Simulation summary

Crystal	Space group	Case	Functional	Remark	Volume per atom [Å³/atom]	experiment
simple cubic Si	-	-	PET-MAD-S 1.6 (machine-learned potential)	-	15.7	Si (Fd-3m): volume = 20.02 Å³/atom (300 K, diffraction)
C$_{6}$GePb$_{6}$Sn	R3m, rhombohedral	-	DFT (PBEsol)	-	19.6	-
MgRuAgIn	P-42m	-	MACE-MPA-0 (machine-learned potential)	-	17.4	-
Au$_{2}$CuSnTe$_{4}$	I-42m, tetragonal	-	PET-MAD-S 1.6 (machine-learned potential)	-	30.4	-
KCrOsO6	P312	-	DFT (PBEsol)	doubtful	14.6	-
GeMnN$_{2}$	R-3m, rhombohedral	-	DFT (PBEsol)	not the ground state	10.4	-
As$_{4}$CSi$_{2}$	Aea2, orthorhombic	-	HSE06 hybrid DFT	-	24.0	-
AuCrMg$_{2}$N	P4/mmm, tetragonal	-	PET-OMat-S (machine-learned potential)	not the ground state	14.5	-
Al$_{2}$Ta$_{5}$W	P-4m2, tetragonal	-	DFT (PBEsol)	-	16.7	-
Al$_{7}$Co$_{2}$Ni$_{3}$Pt$_{2}$	P4/mmm, tetragonal	-	MACE-MPA-0 (machine-learned potential)	-	12.6	-
InNTi$_{3}$	Pm-3m, cubic	-1% biaxial strain in the (001) plane	DFT (PBEsol)	-	14.3	-
Co$_{2}$Ni$_{4}$PdPt	Pmmm, orthorhombic	+0.5% uniaxial strain along [100]	EAM (force field)	-	11.8	-
Ge$_{2}$Pt$_{2}$Y	P4/nmm, tetragonal	-	HSE06 hybrid DFT	-	18.4	-
Al$_{3}$Se$_{2}$	R-3m, rhombohedral	-	r2SCAN meta-GGA	-	19.8	-
BaLaPSe	R3m, rhombohedral	-	HSE06 hybrid DFT	-	31.8	-
C$_{2}$In$_{12}$NP$_{3}$	P1, triclinic	+2.4% biaxial strain in the (001) plane	MACE-MPA-0 (machine-learned potential)	-	22.1	-